Calculated properties

GGA-PBE run on InCu2ScO4 (P2/m, no. 10) finished: unit-cell edge length a = 5.747 Å, b-axis length = 3.303 Å, c-axis length = 6.085 Å
PBE+D3 run on Si3P4 (I-43d, no. 220) finished: N(E) within ~0.4 eV of EF = 0.254 states/eV per atom
MACE-MPA-0 (machine-learned potential) run on B1 PbTe, neutral Pb_i defect, in the tellurium-rich limit, using a cell of 32 atoms finished: defect formation enthalpy ΔHf = 2.44 eV
r²SCAN run on Sn2SiGe3 (P3m1), In substituting for Sn (site 2 of 2), 25% In finished: N(E) within ~0.4 eV of EF = 0.166 states/eV per atom
GGA-PBEsol run on CdMg2ZnO4 (Amm2) finished: isotropic aggregate VS = 2.492 km/s, Debye characteristic temperature from elastic data = 352.2 K
rev-vdW-DF2 run on TaZrTe4 (P-3m1, no. 164), Nb_Ta defect, 1-in-4 replacement finished: substitutional energy = -0.36 eV
PBE+D3(BJ) run on WTe2 (Pmn21) finished: unit-cell edge length a = 3.488 Å, b-axis length = 6.265 Å, c-axis length = 13.60 Å; vs measured: a = 3.496, b = 6.282, c = 14.073 Å (orthorhombic Td, earlier experimental lattice parameter, on the paper's own axes)
r²SCAN run on Ni2YB2C (I4/mmm, no. 139) finished: N(E) within ~0.2 eV of EF = 0.486 states/eV per atom
GGA-PBE run on 3C-SiC (F-43m), (110) surface, 4.6 Å film, hydrogen-capped finished: slab thickness between the outermost non-H nuclei = 3.063 Å, minimum interatomic distance excluding H atoms = 1.874 Å
GGA-PBE run on MoW3O12 (P4mm, no. 99), neutral V_W defect (site 2 of 3), periodic cell with 32 atoms finished: calculated gap between the highest occupied and lowest unoccupied levels = 0.000 eV
SCAN run on SnGeO4 (Pc, no. 7), Al_Ge defect, 1-in-4 replacement (remark: doubtful: it includes the strain energy of another functional's geometry) finished: substitutional energy = -1.23 eV
GGA-PBE run on Tc3Co (Pm-3m, no. 221) finished: calculated density = 10.94 g/cc, average nearest-neighbor distance = 2.665 Å, unit-cell edge length a = 3.768 Å, average distance d_avg from Tc to the 12 nearest atoms = 2.665 Å, average distance d_avg from Co to the 12 nearest atoms = 2.665 Å
GGA-PBEsol run on AlMoB MAB phase (Cmcm, no. 63) finished: N(E) within ~0.2 eV of EF = 0.236 states/eV per atom
GGA-PBEsol run on Al2O3 (R3m, no. 160), N_O defect (site 2 of 3), 1-in-21 replacement finished: substitutional energy = 5.67 eV
r²SCAN run on wurtzite HgS (P63mc) (remark: doubtful: it includes the strain energy of another functional's geometry) finished: formation energy per atom = -0.25 eV atom⁻¹; vs measured: HgS (cinnabar, P3121): formation enthalpy = -13.9 kcal/mol (298 K)
vdW-DF-C09 run on RhCo2 (P-6m2), Au substituting for Co (site 3 of 5), 4.17% Au finished: N(E) within ~0.4 eV of EF = 1.183 states/eV per atom, spin polarization near the Fermi level = -27.79 %, net μ_spin per cell = 47.68 μ_B, largest single-site spin moment (m_max) = 1.883 μ_B